First-principles data

orthorhombic RuB₂, point defect Ge_Ru, sublattice concentration 1/8 | HSE06 | D(E) averaged from about 0.4 eV below to about 0.4 eV above E_F: 0.189 states/eV per atom
Ni₃CuSn₃(010) [Cm, #8], 8.1 Å thin film | LDA (remark: doubtful: it includes the strain energy of another functional's geometry) | E_surf: 1.3 J/m^2
L10 VIr(101) [P4/mmm, #123], 13.1 Å thin film | HSE06 | WF: 4.6 eV
Ti₅Ir₃ [P4/mmm, #123], point defect Co_Ir (site 2 of 2), sublattice concentration 1/12 | r2SCAN | a: 3.065 Å | lattice constant c: 12.84 Å | average bond length at the dopant site (8 nearest neighbors): 2.641 Å | volume change per atom: -0.429 %
Pt, thin (111)-oriented layer, thickness ≈ 9 Å, Ni substituted for the outermost Pt | HISS (remark: doubtful: the cells may be in different spin or electronic states, so their differences needn't come from the stated change) | magnetic moment: 0.6 μB per atom
BaAgInP₂ [C2/m, #12] | PET-OMat-S (machine-learned potential) | V/N: 27 Å³ per atom
Si₄CSnGe₂ [Cm, #8] | HISS | D(E) averaged from about 0.4 eV below to about 0.4 eV above E_F: 0.056 states/eV per atom
ordered In₀.₅Ga₀.₅P₀.₇₅As₀.₂₅(010) [Cm, #8], 4.0 Å thin film | HSE06 | calculated bandgap: 2.6 eV
KInO₂(11-20) [P6₃/mmc, #194], 8.3 Å thin film | HISS | calculated bandgap: 3.8 eV
NiAg₂Cu₃Ir [Cm, #8] | HSE06 | D(E) averaged from about 0.4 eV below to about 0.4 eV above E_F: 0.488 states/eV per atom | NiAg₂Cu₄–NiAg₂Ir₄ mixing energy (Cm endmembers as reference): 68.94 meV/atom
Ba₂YS₃, thin (10-10)-oriented layer, approximately 14 Å thick, indexed in the unit cell of the ordered structure | PBEsol | WF: 2.4 eV
KTaO3 [Pm-3m], Cs substituting for K, 14.3% Cs | HSE06 | calculated largest E_g near the Fermi energy: 3.465 eV | calculated energy gap between occupied and unoccupied states: 3.465 eV [measured: undoped KTaO3 (Pm-3m): band gap = 3.6 eV (powder, diffuse reflectance absorption spectroscopy)]